compound, space group, case, theory, remark, result, observed
monoclinic ZrTi₂PtSi₄, Pm, -, PET-OMat-S (machine-learned potential), -, bulk modulus 119 GPa, -
monoclinic ordered Hf₀.₇₅Zr₀.₂₅Se₀.₇₅S₀.₂₅Te, Cm, "ε_[010] = +0.8%, uniaxial", PBE+D3(BJ), -, "density of states within about 0.4 eV of the Fermi level 0.218 states/eV per atom; energy relative to the unstrained cell 0.316 meV/atom; uniaxial stress, positive in tension 0.594 GPa", -
hexagonal ordered W₀.₅Mo₀.₅SeTe, P-6m2, -, r²SCAN+D3(BJ), -, formation energy -0.4 eV per atom, -
orthorhombic ordered Nb₀.₅Ta₀.₅, Cmmm, -, GGA-PBE, -, density of states within about 0.2 eV of the Fermi level 1.431 states/eV per atom; mean Fermi velocity 5.258 10⁵ m/s, -
PtGeSTe, R3m, -, r²SCAN, without LO-TO splitting, highest zone-center phonon frequency 221 cm⁻¹, -
CrCdSTe, P3m1, -, SevenNet-l3i5 (machine-learned potential), doubtful: it relaxed to a cell whose proportions differ from the given one's by over 8%; without LO-TO splitting, highest zone-center phonon frequency 164 cm⁻¹, -
tetragonal SrPbF₄, P4/mmm, -, HSE06@PBE, -, calculated smallest direct gap 6.441 eV, -
tetragonal MgSnSeTe, P4/mmm, -, PET-MAD-S 1.6 (machine-learned potential), without LO-TO splitting, highest zone-center phonon frequency 173 cm⁻¹, -
tetragonal IrCu₇, P4/mmm, "ε_[110] = -0.75%, uniaxial", GGA-PBEsol, -, volume 12 Å³ per atom, -
smithsonite (zinc carbonate), R-3c, (0001)-plane biaxial strain: +0.8%, MACE-MPA-0 (machine-learned potential), -, volume 10 Å³ per atom, unstrained ZnCO3 (R-3c): volume = 9.39 Å³/atom (diffraction)
β-silicon nitride, -, "ε_[11-20] = +1%, uniaxial", PBE0@PBE, -, calculated band gap 6.5 eV, unstrained Si3N4 (amorphous): band gap = 5.0 eV (stoichiometric)
α-PbO, P4/nmm, -1.5% biaxial strain in the (001) plane, DFT-LDA, without LO-TO splitting, highest zone-center phonon frequency 457 cm⁻¹, -
YSc2AlN4, Pm, on the lattice of YGa2AlN4, GGA-PBE, -, hole mass (harmonic mean over directions) 1.614 m_e, -
orthorhombic MnSO₄ (manganese sulfate), Cmcm, ferromagnetic (001) planes stacked antiferromagnetically, AM05, -, net magnetic moment 0.0 μB per atom, -
monoclinic Fe₃NiB₄, Cm, "ε_[100] = +0.5%, uniaxial", GGA-PBE, -, "density of states within about 0.2 eV of the Fermi level 0.628 states/eV per atom; spin polarisation near the Fermi level -20.99 %; largest spin moment on one atom 1.100 μB; energy relative to the unstrained cell 0.169 meV/atom; uniaxial stress, positive in tension 1.291 GPa", -
orthorhombic HfNbO₄, Pmmn, "biaxially strained by +1.5% in the (001) plane, cell otherwise fixed", GGA-PBE, -, calculated band gap 0.0 eV, -
cubic gadolinium oxide, -, -, GGA-PBEsol, -, net magnetic moment 2.8 μB per atom, -
rock salt sodium fluoride, -, -, DFT-LDA, -, lattice constant a 4.523 Å; density 3.013 g/cm³; mean distance to the nearest neighbour 2.262 Å, "a = 4.62 Å (298 K), density = 2.8021 g/cm³ (villiaumite, X-ray)"
InGaZnO4, R3m, +1.2% biaxial strain in the (0001) plane, SevenNet-l3i5 (machine-learned potential), -, volume 12 Å³ per atom, -
rhombohedral GaSnP₂, R-3m, at 7.5 GPa, GGA-PBE, -, volume 18 Å³ per atom, -
rhombohedral ordered In₀.₅Ga₀.₅AlO₃, R3, (0001)-plane biaxial strain: +1%, GGA-PBE, -, volume 10 Å³ per atom, -
trigonal Ga₂PCl, P3m1, -, MS2, doubtful: it includes the strain energy of another functional's geometry, formation energy -0.2 eV per atom, -
ZrGa2-type TiAl₂, -, -, EAM (force field), -, shear modulus (Hill average) 21.49 GPa; Young's modulus (Hill average) 56.81 GPa, -
rhombohedral IrPt₂NiSi₂, R-3m, -, AM05, -, density of states within about 0.2 eV of the Fermi level 0.608 states/eV per atom, -